When Fe$_4$Pt$_6$CoNi (P4/mmm) (under 8 GPa pressure) is calculated with DFT-PBEsol, the net spin moment is 1.29 Bohr magnetons per atom.
When VPt$_3$Se$_5$Te$_3$ (P3m1) is calculated with DFT-HSE06, the net spin moment is 0.14 Bohr magnetons per atom.
We ran DFT-HSE06 on layered perovskite Sr$_2$VO$_4$ ((001)-plane biaxial strain: -0.75%) and found that its net spin moment is 0.14 Bohr magnetons per atom.
When Fe$_2$AlB$_2$ (Cmmm) (uniaxially strained by +1.2% along [100]) is calculated with DFT-PBEsol, the net spin moment is 0.47 Bohr magnetons per atom. Measurements on Fe2AlB2 (Cmmm) find a net moment of 0.48 μB/atom (at 2 K, by magnetometry, on a single crystal).
When MnGe (Pm-3m) (with the lattice vectors of MnSi) is calculated with r2SCAN+SOC, the net spin moment is 0.41 Bohr magnetons per atom. In the lab, unstrained MnGe (cubic B20 (FeSi type), P213) shows a saturation moment per atom of 1 μB (ceramic, high-field magnetisation).
We ran TM on Co$_2$Al$_3$ (I4/mmm) and found that its net spin moment is 0.22 Bohr magnetons per atom.
When Ni$_7$Sn (Fm-3m) (under 1.5 GPa pressure) is calculated with DFT-PBEsol, the net spin moment is 0.30 Bohr magnetons per atom.
When CeSeF (P4/nmm) is calculated with vdW-DF2, the net spin moment is 0.33 Bohr magnetons per atom.
When CrAgNi$_2$ (F222) is calculated with DFT-r2SCAN, the net spin moment is 0.00 Bohr magnetons per atom.
We ran MGGAC on HNiOF (R3m) (spins parallel) and found that its net spin moment is 0.50 Bohr magnetons per atom.
We ran N12 on Eu$_2$AgAuAs$_2$ (P-6m2) and found that its net spin moment is 2.33 Bohr magnetons per atom.
We ran rMS-RPBEl on MoAu4 (C2/m) (+2% biaxial strain in the (010) plane) and found that its net spin moment is 0.00 Bohr magnetons per atom.
When Ta2Cr3Fe (R-3m) is calculated with AM05, the net spin moment is 0.33 Bohr magnetons per atom.
We ran rVV10 on A15 V$_3$Ga (remark: doubtful) and found that its net spin moment is 0.09 Bohr magnetons per atom.
When Nb$_2$RuIrO$_8$ (Imm2) is calculated with TPSS, the net spin moment is 0.08 Bohr magnetons per atom.
When Heusler NbCo2Al (Fm-3m) (at 4 GPa) is calculated with GAM, the net spin moment is 0.50 Bohr magnetons per atom. When NbCo2Al (L2_1, Fm-3m) at ambient pressure is measured, the saturation moment per atom is 0.338 μB.
When Pd3Co (P63/mmc) is calculated with DFT (LDA), the net spin moment is 0.78 Bohr magnetons per atom. In the lab, Pd3Co (alloy, Fm-3m) shows a saturation moment per atom of 0.85 μB (magnetic induction).
When Co$_3$GeSi (Cmcm) is calculated with WC, the net spin moment is 0.24 Bohr magnetons per atom.
When AgCo$_4$NiGa$_2$ (R-3m) is calculated with DFT-PBEsol, the net spin moment is 0.48 Bohr magnetons per atom.
When Mn2Zr2CSi2 (I4/mmm) is calculated with DFT-PBEsol, the net spin moment is 0.26 Bohr magnetons per atom.
When CsTiI3 (P63/mmc) (+2% biaxial strain in the (10-10) plane) is calculated with DFT-r2SCAN, the net spin moment is 0.40 Bohr magnetons per atom.
When Co6PtPd (P4/mmm) (+3.6% uniaxial strain along [110]) is calculated with PBEsol+SOC, the net spin moment is 1.39 Bohr magnetons per atom.
When FeGe$_2$ (P4/mmm) (ferromagnetic (110) planes stacked antiferromagnetically) is calculated with AM05, the net spin moment is 0.00 Bohr magnetons per atom.
We ran DFT-HSE06 on LiFeI$_4$ (P2/m) (magnetic ordering: ferromagnetic) and found that its net spin moment is 0.83 Bohr magnetons per atom.